Computed values

compound  symmetry  theory  remark  calculated electronic band gap [eV]  lab value
Sc3MgIr4  R-3m  r²SCAN  -  0.00  -
Cs3F6Tb  Fm-3m, #225  HSE06  4f levels left out  7.70  -
Al4CaFe  Pmma, #51  r²SCAN  -  0.00  -
gunningite (ZnSO4·H2O)  -  HSE06  -  6.71  -
ZnAlSbTe  Pmm2  HSE06  -  1.34  -
Bi5O12V2  C2, #5  r2SCAN+U  -  1.46  -
Ca(H2PO4)2·H2O  P-1, #2  GW (G₀W₀@r2SCAN)  -  9.38  -
Sr(OH)2·H2O  Pmc21, #26  HSE06  -  6.33  -
wurtzite zinc telluride  P63mc, #186  HSE06  -  2.26  ZnTe (P63mc): band gap 2.3 eV (nanostructure, micro-photoluminescence of single nanowires at room temperature)
RbS3Sn  P-1, #2  HSE06  -  2.51  -
Sr4LaO(BO3)3  Cm  HSE06  -  5.72  -
β-La2O6W  P212121, #19  HSE06  -  4.77  -